{"compound": "tetragonal AgCuAl2", "space_group": "I-4m2", "method": "BEEF-vdW", "volume per atom [Å³ per atom]": 15.6}
{"compound": "Ta2MoIr", "space_group": "Fm-3m", "system": "on the lattice of Ta2NbIr", "method": "GGA-PBEsol", "minimum optical phonon frequency ω_min at the Γ point (imaginary modes negative) [cm-1]": 126.6}
{"compound": "trigonal ScCu2AlO4", "space_group": "P-3m1", "method": "PET-OMat-S (machine-learned potential)", "bulk modulus B0 [GPa]": 145}
{"compound": "BeZn4SeTe4", "space_group": "Imm2", "method": "vdW-DF3-opt2", "hole effective mass (harmonic mean over directions) [mₑ]": 0.378}
{"compound": "monoclinic CuAu3Sb8", "space_group": "C2/m", "method": "GGA-PBEsol", "formation enthalpy [eV/atom]": -0.04}
{"compound": "NaCuSe", "space_group": "Cmcm", "system": "at 4 GPa", "method": "r²SCAN+D3(BJ)-ATM", "εs": 9.8}
{"compound": "orthorhombic SnSi5C6", "space_group": "Pmm2", "method": "PET-OMAD-S (machine-learned potential)", "bulk modulus B0 [GPa]": 196}
{"compound": "rhombohedral Pb2Sn2SeTe3", "space_group": "R3m", "method": "GGA-PBEsol", "single-crystal elastic constant C44 [GPa]": 48.28, "VRH Poisson's ratio": 0.244, "vL (polycrystal) [km/s]": 3.408, "transverse acoustic velocity vT in polycrystalline form [km/s]": 1.982, "ΘD (elastic) [K]": 208.6}
{"compound": "rhombohedral In2S3", "space_group": "R-3", "lab value": "In2S3 (tetragonal defect spinel, I41/amd): highest zone-centre phonon = 367 cm⁻¹ (Raman scattering)", "method": "r²SCAN", "remark": "without LO-TO splitting", "ω_max(Γ) [cm-1]": 333}
{"compound": "monoclinic Na2CdGeSe3S", "space_group": "Cm", "method": "GGA-PBEsol", "theoretical density [g/cm^3]": 4.525, "mean nearest-neighbour distance [Å]": 2.513, "lattice parameter along the a axis [Å]": 6.621, "b lattice parameter [Å]": 10.61, "lattice parameter c [Å]": 6.137, "β (conventional cell) [degrees]": 121.6}
{"compound": "monoclinic Cu3InFe2S6", "space_group": "C2", "method": "GGA-PBEsol", "remark": "not the ground state", "In–neighbour distance averaged over the 4 closest atoms [Å]": 2.483, "Fe–neighbour distance averaged over the 4 closest atoms [Å]": 2.226}
{"compound": "Na2InAsIBr5", "space_group": "P1", "method": "r²SCAN", "minimum optical phonon frequency ω_min at the Γ point (imaginary modes negative) [cm-1]": 20.69, "ε∞ (isotropic average)": 5.288, "n∞ (orientational average)": 2.300}
{"compound": "cubic YCo4Ga", "space_group": "F-43m", "system": "uniaxial [001] strain of -2%", "lab value": "unstrained YCo4Ga (alloy, P6/mmm): saturation moment per atom = 0.7167 μB (4 K, magnetisation to 9 T)", "method": "SCAN", "net magnetization [μB/atom]": 1.04}
{"compound": "Ba4Hf3TiO12", "space_group": "Amm2", "method": "GGA-PBEsol", "modulus of rigidity (Hill average) [GPa]": 99.34, "E_Hill [GPa]": 246.1, "VRH Poisson's ratio": 0.238, "vL (polycrystal) [km/s]": 6.075, "transverse acoustic velocity vT in polycrystalline form [km/s]": 3.560}
{"compound": "trigonal Be3HgS3Se", "space_group": "P3m1", "method": "r²SCAN", "hole effective mass (harmonic mean over directions) [mₑ]": 0.673}
{"compound": "In3AlSb4", "space_group": "Pm", "method": "r²SCAN+D3(BJ)", "volume per atom [Å³ per atom]": 33.1}
{"compound": "tetragonal Ti3Cu4", "space_group": "I4/mmm", "system": "+2% (001) biaxial strain", "lab value": "unstrained Ti3Cu4 (I4/mmm): volume = 13.86 Å³/atom (diffraction)", "method": "GGA-PBEsol", "volume per atom [Å³ per atom]": 13.7}
{"compound": "monoclinic MgSbO2F", "space_group": "P2_1/m", "system": "uniaxial [001] strain of +2%", "method": "rVV10", "strain energy [meV/atom]": 1.209, "axial stress under uniaxial loading (tensile positive) [GPa]": 1.346}
{"compound": "B2 VFe", "lab value": "volume = 12.32 Å³/atom (diffraction)", "method": "OFR2", "volume per atom [Å³ per atom]": 11.6}
{"compound": "orthorhombic CuGaSeTe", "space_group": "I2_12_12_1", "system": "+1.6% (100) biaxial strain", "method": "GGA-PBEsol", "strain energy [meV/atom]": 2.885, "half-trace of the in-plane stress tensor (compression negative) [GPa]": 1.171}
{"compound": "rhombohedral Pd2PtSe6", "space_group": "R-3", "method": "PBEsol+DMFT", "maximum dynamically screened moment of a d shell in the paramagnetic state [μ_B]": 0.038, "largest instantaneous d-shell magnetic moment [μ_B]": 0.952, "m*/m_band": 1.032}
{"compound": "C54-TiSi2", "system": "-2.4% (001) biaxial strain", "lab value": "unstrained TiSi2 (Fddd): volume = 14.14 Å³/atom (diffraction)", "method": "GGA-PBEsol", "volume per atom [Å³ per atom]": 13.2}
{"compound": "tetragonal GdAgGa2Al", "space_group": "I-4m2", "method": "r²SCAN", "net magnetization [μB/atom]": 1.43}
{"compound": "tetragonal AsOCl", "space_group": "P4/nmm", "method": "BLYP+D3", "volume per atom [Å³ per atom]": 17.1}